At the DFT (LDA) level, ZrRhPdPt [Pmmm] (remark: doubtful: it includes the strain energy of another functional's geometry) shows an E_f of -0.9 eV atom⁻¹.

According to PET-OMat-S (machine-learned potential), orthorhombic copper germanium selenide [Imm2] has an average volume per atom of 22 Å^3/atom. Measurements on Cu2GeSe3 (Cc) find a volume of 21.48 Å³/atom (293 K, diffraction).

At the r2SCAN+rVV10 level, BaB2PbO6 [R-3] shows an E_f of -2.4 eV atom⁻¹.

At the PET-OMat-S (machine-learned potential) level, ZrRhPdCu [Pmmm] (at the lattice parameters of ZrRhPdAu) (remark: without LO-TO splitting) shows an ω_max(Γ) of 174 cm-1.

At the hybrid DFT (HSE06) level, ScHfRh2 [Fm-3m] (remark: doubtful: this method may have relaxed the cell to another structure than the given one) shows an average volume per atom of 17 Å^3/atom.

According to DFT (r2SCAN), AlNb2B6 [P6/mmm] has an average volume per atom of 9 Å^3/atom.

According to AM05, Cu5Mg [R32] has a N(E) within ~0.2 eV of E_F of 0.304 states/eV per atom.

At the MS2 level, ZnAg3 [Pm-3m] shows an average volume per atom of 16 Å^3/atom.

According to DFT-PBEsol, Ca4SeTe3 [R3m] has a Hill-averaged shear modulus G_H of 2.90 GPa, a Young's modulus (Voigt–Reuss–Hill average) of 8.42 GPa, an elastic tensor component C11 of 33.64 GPa, an elastic tensor component C12 of 25.12 GPa and an elastic tensor component C13 of 24.16 GPa.

According to HSEsol, Mo3Ni [Cmmm] has a calculated VBM–CBM gap of 0.0 eV.

According to DFT-PBEsol, CsIBr6 [R-3m] has a Debye temperature from elastic constants of 102.1 K.

At the PET-MAD-S 1.6 (machine-learned potential) level, Na2LiAg3C6 [R32] (uniaxial strain ∥ [11-20]: +2.25%) shows an average volume per atom of 20 Å^3/atom.

According to hybrid DFT (HSE06), BaMgO2 [P4/nmm] has a calculated VBM–CBM gap of 4.1 eV.

At the TPSSh level, strontium hafnate (SrHfO3) [Cmcm] ((001)-plane biaxial strain: -1%) shows a calculated VBM–CBM gap of 4.9 eV. Experimentally, unstrained SrHfO3 (cubic perovskite, Pm-3m) has a band gap of 6.1 eV.

According to OFR2, TaPt2 [Cmcm] has a N(E) within ~0.2 eV of E_F of 0.385 states/eV per atom.

At the DFT (r2SCAN) level, Hf2TiSb [P4/mmm] shows an E_f of -0.3 eV atom⁻¹.

At the DFT-PBEsol level, Ti6AgTe2 [P-62m] (remark: doubtful: the average over energy may be far from the value at the Fermi level itself, and can even change the other way) shows a N(E) within ~0.2 eV of E_F of 0.835 states/eV per atom.

At the AK13 level, ZnGa2GeN4 [I-42m] (+4.5% (001) biaxial strain, out-of-plane dimension fixed) shows a calculated lowest direct bandgap of 1.755 eV. Experimentally, unstrained ZnGa2GeN4 (alloy, P63mc) has a band gap of 3.02 eV.

According to HISS, Ca3Zn2Ga [P4/mmm] ((100)-plane biaxial strain: +1%) has a calculated VBM–CBM gap of 0.0 eV.

According to DFT-PBEsol, MgPb4Se5 [C2/m] has a polycrystalline transverse sound velocity of 1.917 km/s and a Debye temperature from elastic constants of 212.3 K.

At the hybrid DFT (HSE06) level, BaMn2SbAs [I4mm] (remark: not the ground state; doubtful: it relaxed to a cell whose proportions differ from the given one's by over 8%) shows a frequency of the lowest Γ-point optical mode (negative values denote imaginary frequencies) of 56.43 cm-1.

According to r2SCAN+D3(BJ)-ATM, Sr6S5Se [C2/m] (+0.75% biaxial strain in the (001) plane) has an average volume per atom of 28 Å^3/atom.

According to DFT (r2SCAN), YCuMnGe2 [I-4m2] (uniaxial strain ∥ [110]: -0.75%) has a unit-cell parameter a of 4.042 angstrom, a lattice parameter c of 10.64 angstrom, a crystal density of 6.738 g cm⁻³, an average nearest-neighbor distance ⟨d_NN⟩ of 2.595 angstrom, a min. Y–1NN distance of 3.104 angstrom and a longest Y–neighbour distance in the first coordination sphere of 3.341 angstrom.

According to PBEsol0, Ga5N3As2 [R3m] ((10-10)-plane biaxial strain: -1%) has a strain energy per atom of 2.402 meV atom⁻¹ and a mean in-plane stress (negative in compression) of -2.456 GPa.